Computed values

Task: estimate the rev-vdW-DF2 result for AlCsS2 (space group Ama2, no. 40).
Answer: calculated bandgap energy 3.0 eV

Task: estimate the hybrid DFT (HSE06) result for In2GaAl2As5 (space group I-4m2).
Answer: calculated bandgap energy 1.3 eV

Q: What does WC give for Ag2NiY3 (space group C2/m, no. 12)?
A: The calculated bandgap energy is 0.0 eV.

Task: estimate the optB88-vdW result for Ru5Si (space group Cmmm, no. 65).
Answer: calculated bandgap energy 0.0 eV

Q: What does hybrid DFT (HSE06) give for Fr2Ga2OP2 (space group C2/m, no. 12)?
A: The calculated bandgap energy is 1.8 eV.

Task: estimate the TASK result for Br6LuNa3 (space group R3, no. 146).
Answer: calculated bandgap energy 6.6 eV

Experimentally, ZnTe (P63mc) has a band gap of 2.3 eV (nanostructure, micro-photoluminescence of single nanowires at room temperature).
Task: estimate the HSEsol result for wurtzite ZnTe (space group P63mc) (at 2 GPa).
Answer: calculated bandgap energy 2.3 eV

Task: estimate the optPBE-vdW result for AgCuHgSnTe4 (space group I-4) (at 8 GPa).
Answer: calculated bandgap energy 0.0 eV

Task: estimate the hybrid DFT (HSE06) result for Mg2PRb2Sb (space group P4mm, no. 99).
Answer: calculated bandgap energy 1.7 eV

Task: estimate the DFT (r2SCAN) result for AuIO2Sr2 (space group R-3m, no. 166).
Answer: calculated bandgap energy 2.8 eV

Task: estimate the PBEsol+DMFT result for Ba2Rh2Zn (space group R-3m, no. 166).
Answer: calculated bandgap energy 0.0 eV

Task: estimate the HSE03 result for BaMgSe2 (space group Cmcm).
Answer: calculated bandgap energy 2.6 eV

When BaN2Si (Cmce) is measured, the optical gap is 4.1 eV (roughly, at an unstated temperature).
Q: What does hybrid DFT (HSE06) give for BaN2Si (space group I-42d, no. 122)?
A: The calculated bandgap energy is 3.3 eV.

Q: What does TASK give for CuPSSi (space group R3m, no. 160) (same cell size and shape as CuSiAsS)?
A: The calculated bandgap energy is 0.7 eV.

Q: What does hybrid DFT (HSE06) give for Ag2GeSeTe2 (space group Cmc2_1, no. 36)?
A: The calculated bandgap energy is 0.6 eV.

Q: What does DFT (r2SCAN) give for AuCd (space group Pnma)?
A: The calculated bandgap energy is 0.0 eV.

Q: What does hybrid DFT (HSE06) give for CsF4TlZn (space group I4mm, no. 107) ([001] axis strained uniaxially by +2%)?
A: The calculated bandgap energy is 5.4 eV.

Q: What does hybrid DFT (HSE06) give for CaGaAlS4 (space group P4/nbm)?
A: The calculated bandgap energy is 3.5 eV.

Q: What does DFT (r2SCAN) give for Ga2Li2S2SeTe (space group C2, no. 5)?
A: The calculated bandgap energy is 2.9 eV.

Measurements on Li3VO4 (Pmn21) find an optical gap of 3.87 eV (single crystal, UV-visible transmission edge).
Task: estimate the DFT-PBEsol result for Li3VO4 (lithium orthovanadate) (space group I-42m, no. 121).
Answer: calculated bandgap energy 4.0 eV

Task: estimate the r2SCAN-L result for In5N4P (space group R3m, no. 160) (at 20 GPa).
Answer: calculated bandgap energy 0.0 eV

Q: What does HISS give for CSi2Sn (space group Fmm2, no. 42) (+3% biaxial strain parallel to (010))?
A: The calculated bandgap energy is 0.5 eV.

Task: estimate the HSEsol result for Sr2GeO4 (space group I4/mmm) (+1% biaxial strain in the (001) plane).
Answer: calculated bandgap energy 4.3 eV

Q: What does HSEsol give for Al2CuNiPt2Ti2 (space group P-4m2, no. 115) ([001] axis strained uniaxially by -1%)?
A: The calculated bandgap energy is 0.0 eV.

Task: estimate the rVV10 result for BiSc3SeTe5 (space group Cm, no. 8) (-2% biaxial strain parallel to (100)).
Answer: calculated bandgap energy 0.6 eV

Q: What does MS-B86bl give for ordered ZrIn0.5Al0.5 (space group P4/mmm, no. 123)?
A: The calculated bandgap energy is 0.0 eV.

Q: What does hybrid DFT (HSE06) give for CuGaHg2S4 (space group I-4, no. 82)?
A: The calculated bandgap energy is 1.0 eV.

Task: estimate the DFT (r2SCAN) result for HfSe8Sn2Zr (space group I-4m2, no. 119) (same cell size and shape as HfZrSn2S8).
Answer: calculated bandgap energy 1.1 eV

Q: What does hybrid DFT (HSE06) give for AgCl4Li3 (space group I-42m, no. 121)?
A: The calculated bandgap energy is 5.2 eV.

Q: What does hybrid DFT (HSE06) give for F6InSb (space group C2/m, no. 12) (sheared by +2.25% between the [100] and [010] axes) (remark: doubtful: the cells may differ in a second way, such as a distortion that only some of them made, so their differences needn't come from the stated change)?
A: The calculated bandgap energy is 4.3 eV.

Q: What does hybrid DFT (HSE06) give for Sn2Ge2STeSe2 (space group Pm)?
A: The calculated bandgap energy is 1.2 eV.

Q: What does SOGGA11-X give for KHO (space group Cmc21)?
A: The calculated bandgap energy is 7.4 eV.